When Sb2I2F11 (C2) is calculated with rev-vdW-DF2, the density of electronic states g(E) within roughly 0.4 eV on either side of the Fermi level is 0.185 states/eV per atom. We ran PBE on beta-CuSe and found that its formation energy from the elements is -0.13 eV/atom. In experiments on CuSe (Cmcm), the formation enthalpy is -36.8 kJ/mol (β, 298 K). We ran PBE+D3(BJ) on ReWMo2S8 (P-6m2) and found that its atomic volume is 17.1 Å3/atom. When ZrCl4 (P2/c) is calculated with PBE+D3(BJ), the atomic volume is 27.6 Å3/atom. Experimentally, it has a volume of 27.82 Å³/atom (diffraction). We ran MACE-MPA-0 (machine-learned potential) on ordered Mg0.2Zn0.8O (Cm) and found that its B0 is 127 GPa. When zinc-blende AlN (uniaxial [001] strain of -1%) is calculated with PBEsol, the average high-frequency dielectric constant is 4.634, the orientationally averaged refractive index in the long-wavelength limit is 2.153 and the optical anisotropy Δn (ne − no) is 0.003. As measured, unstrained AlN (P63mc) has a refractive index of 2.15 (infrared). As measured, unstrained AlN (zinc blende, F-43m) has an electronic permittivity of 4.2. We ran rev-vdW-DF2 on In2SeS (P-6m2) (+2% biaxial strain in the (0001) plane) and found that its atomic volume is 29.1 Å3/atom. We ran PBEsol on In2SbBi (P21/m) ((001) biaxial strain, ε = +0.8%) and found that its atomic volume is 28.7 Å3/atom. We ran PBE on InGa3Al2Sb6 (Cm) and found that its calculated density is 4.925 g/cm^3, its average nearest-neighbour interatomic distance is 2.703 angstrom, its length of lattice vector a is 23.11 angstrom, its b is 4.452 angstrom, its c lattice constant is 7.705 angstrom and its conventional unit-cell parameter β is 109.4 °. When RuCoNi2Si8 (P2/m) ((001) biaxial strain, ε = -3%) is calculated with PBE, the atomic volume is 13.3 Å3/atom. When PbTiO3 (Amm2) ((001) biaxial strain, ε = -1%) is calculated with PBE, the length of lattice vector a is 3.869 angstrom, the b is 5.635 angstrom, the c lattice constant is 5.891 angstrom, the calculated density is 7.837 g/cm^3, the average nearest-neighbour interatomic distance is 1.983 angstrom and the d_min(Ti–first shell) is 1.830 angstrom. When unstrained PbTiO3 (macedonite, tetragonal perovskite, P4mm) is measured, the density is 7.82 g/cm³. When AgLiTcCl6 (R3) is calculated with rVV10, the atomic volume is 22.1 Å3/atom. We ran HSE06@PBE on GeBi4Te7 (P-3m1) (at 6 GPa) (remark: doubtful: the step to a band edge, which was taken from another method's bands, may not hold here) and found that its theoretical smallest direct gap is 0.473 eV. Measurements on GeBi4Te7 (P-3m1) at ambient pressure find a band gap of 0.21 eV (powder, temperature dependence of resistivity in the intrinsic region). We ran PBEsol on MnCoNi6 (P4/mmm) (uniaxial [001] strain of +2%) and found that its atomic volume is 10.7 Å3/atom. We ran PET-OMat-S (machine-learned potential) on Mn3Ga (Pm-3n) (+1% uniaxial deformation along [111], cell otherwise fixed) and found that its ΔE vs. the undeformed cell is 1.047 meV atom⁻¹ and its uniaxial stress σ (positive in tension) is 2.841 GPa. We ran MACE-MPA-0 (machine-learned potential) on SrFe2PbO6 (P4/mmm) and found that its atomic volume is 12.3 Å3/atom. We ran r2SCAN on Ba2CrO4 (Pnma) and found that its maximum local spin moment is 1.820 Bohr magnetons. We ran LDA (VWN) on RuPd2NiSi4 (Pm) (uniaxial [100] strain of -2.4%) and found that its theoretical band gap Eg is 0.00 eV. When ordered In0.5Ga0.5P0.5As0.5 (P3m1) (+2.25% uniaxial deformation along [0001], cell otherwise fixed) is calculated with PBEsol, the lowest ω_opt(Γ) (< 0 if imaginary) is 54.89 cm-1. We ran PBE on NiAs-type CrSb (P63/mmc) (Pnma symmetry before optimization) and found that its atomic volume is 20.5 Å3/atom. In the lab, CrSb (P63/mmc) shows a volume of 19.88 Å³/atom (diffraction). We ran LDA on ScAlN2 (C2/m) and found that its directionally averaged hole effective mass (harmonic mean) is 0.415 m_0. We ran r2SCAN on ordered LiTa0.5Nb0.5O3 (R3) and found that its theoretical smallest direct gap is 3.868 eV. When ordered Sc0.25In0.25Al0.5N (P3m1) ((10-10) biaxial strain, ε = -1%) is calculated with PBEsol, the ΔE vs. the undeformed cell is 2.244 meV atom⁻¹ and the average in-plane normal stress (+ tensile, − compressive) is -2.814 GPa. When NbCrN2 (P3m1) is calculated with PBEsol, the density of electronic states g(E) within roughly 0.2 eV on either side of the Fermi level is 0.530 states/eV per atom, the average Fermi velocity is 3.365 10⁵ m/s, the spin polarization P close to the Fermi level is -9.18 % and the maximum local spin moment is 1.710 Bohr magnetons.